{"compound": "Cl3F", "space_group": "Cmc2_1", "system": "under an applied pressure of 2 GPa", "method": "PBEsol+D3", "remark": "without LO-TO splitting", "top zone-centre optical mode [cm⁻¹]": 488}
{"compound": "BiInO3", "space_group": "Pnma", "method": "DFT (PBEsol)", "volume per atom [Å^3/atom]": 13.6, "expt.": "volume 13.99 Å³/atom (diffraction)"}
{"compound": "LiTaS3", "space_group": "R3c", "method": "r2SCAN+D3(BJ)-ATM", "remark": "without LO-TO splitting", "top zone-centre optical mode [cm⁻¹]": 468}
{"compound": "In2TaAsO8", "space_group": "Cmmm", "method": "DFT (r2SCAN)", "m_h* (harmonic average over directions) [m_e]": 1.913}
{"compound": "PbSi2Ge3", "space_group": "P3m1", "method": "DFT (PBEsol)", "formation energy per atom [eV/atom]": 0.20}
{"compound": "LiNaAg2I4", "space_group": "I-42m", "method": "DFT (PBEsol)", "ε_∞ (isotropic average)": 4.013, "direction-averaged n(0)": 2.003, "refractive index difference n_e − n_o": -0.081}
{"compound": "TiNbGaAl", "space_group": "Pmmm", "method": "RPA@r2SCAN", "formation energy per atom [eV/atom]": -0.42}
{"compound": "In3GaAs3Sb", "space_group": "Pm", "method": "hybrid DFT (HSE06)", "volume per atom [Å^3/atom]": 28.7}
{"compound": "α-CdP2", "system": "ε_biax = -1.2% in the (001) plane", "method": "hybrid DFT (HSE06)", "lowest Γ-point phonon frequency excluding acoustic modes (imaginary reported as negative) [cm⁻¹]": 59.66}
{"compound": "SrAs2Sc2O7", "space_group": "R32", "method": "r2SCAN+D3(BJ)", "m_h* (harmonic average over directions) [m_e]": 1.989}
{"compound": "CsKPdGe2", "space_group": "P-6m2", "system": "+2% biaxial strain in the (10-10) plane, other dimensions held", "method": "SOGGA", "remark": "without LO-TO splitting", "top zone-centre optical mode [cm⁻¹]": 363}
{"compound": "CsAuHgTe2", "space_group": "Cmme", "method": "WC", "remark": "doubtful: it includes the strain energy of another functional's geometry", "formation energy per atom [eV/atom]": -0.40}